Simulation summary

crystal	symmetry	case	method	remark	result	measured
cubic perovskite cesium magnesium fluoride	-	-	DFT-HSE06	-	net magnetic moment μ 0.00 μ_B/atom	-
MoLiCl4	P2/c, No. 13	-	r2SCAN+rVV10	-	largest site-resolved magnetic moment 1.97 μB; saturation magnetization 0.00 T; energy advantage of parallel spin alignment over the best alternative arrangement -21 meV per magnetic atom	-
RbCuSe2	Cmcm	-	DFT-r2SCAN	-	volume per atom 36.1 Å^3/atom	-
MnNbC2	P-6m2, No. 187	-	DFT-PBE	-	E_f 0.09 eV per atom	-
LaCaIO6	P-31c, No. 163	-	DFT-PBE	-	E_f -1.81 eV per atom	-
Tc2BaAs2	I4/mmm, No. 139	-	r2SCAN+rVV10	the magnetic order is undecided	largest site-resolved magnetic moment 0.75 μB; saturation magnetization 0.18 T; absolute DOS spin polarization at EF 7 %; energy advantage of parallel spin alignment over the best alternative arrangement 1 meV per magnetic atom	-
CdBa3N	P63/mmc, No. 194	-	DFT-r2SCAN	-	calculated E_gap 0.00 eV	-
CH5PO	C2/m, No. 12	-	HSE06+D3	-	volume per atom 10.0 Å^3/atom	-
CoZnF5	C2/c, No. 15	-	r2SCAN+U	-	largest site-resolved magnetic moment 3.10 μB; saturation magnetization 0.00 T; energy advantage of parallel spin alignment over the best alternative arrangement -20 meV per magnetic atom	-
V3O5F	Pc, No. 7	-	r2SCAN+U+rVV10 fit to orders, Monte Carlo	-	Curie point from a fit to magnetic orderings 168 K	-
V3Zn2MgO8	P-1, No. 2	-	r2SCAN+U	-	calculated E_gap 0.61 eV	-
CaNiSn	P4/nmm	-	DFT-r2SCAN	-	density 5.37 g/cm3; formation energy with respect to competing phases 14 meV/atom; cohesion energy 3.82 eV per atom; D(EF) 0.72 per eV per atom	-
potassium ferrite	I-4, No. 82	-	r2SCAN+U	-	calculated E_gap 3.08 eV	-
Rh4SrSbAs2	P4/mmm, No. 123	without spin polarization	DFT-r2SCAN	-	E_f -0.72 eV per atom	-
NaZn4Sb3	R-3m	-	r2SCAN+rVV10	-	shear modulus 16 GPa; E 41 GPa	-
BaGe2S5	P31m, No. 157	-	HSEsol	-	volume per atom 23.9 Å^3/atom	BaGe2S5 (Fd-3m): volume 25.84 Å³/atom (diffraction)